First-principles data

r2SCAN+rVV10 run on SnCs2Po3 in C2/m finished: cell volume per atom = 48.0 Å3/atom
r²SCAN run on Sn3PdIrRhLa3 in P-6 finished: cell volume per atom = 23.4 Å3/atom
r²SCAN run on Zn6PtIr in Fmmm finished: cell volume per atom = 14.0 Å3/atom
r²SCAN run on AgNa2KO2 in Pnnm finished: cell volume per atom = 17.9 Å3/atom
r2SCAN+rVV10 run on C18H14ClNO4 in P-1 finished: cell volume per atom = 9.7 Å3/atom
r2SCAN+rVV10 run on AgK2CsBr4 in Cmcm finished: cell volume per atom = 35.8 Å3/atom
r2SCAN+rVV10 run on C6H2N14O4 in P21/c finished: cell volume per atom = 11.2 Å3/atom [experimental value: volume 11.48 Å³/atom (173 K, diffraction)]
r²SCAN run on NiGeTe in P21/c finished: cell volume per atom = 19.1 Å3/atom